Computed values

Rh3W [P6_3/mmc] / HSE06 hybrid DFT / V/N 13.8 Å³/atom; vs observed: volume = 14.00 Å³/atom (diffraction)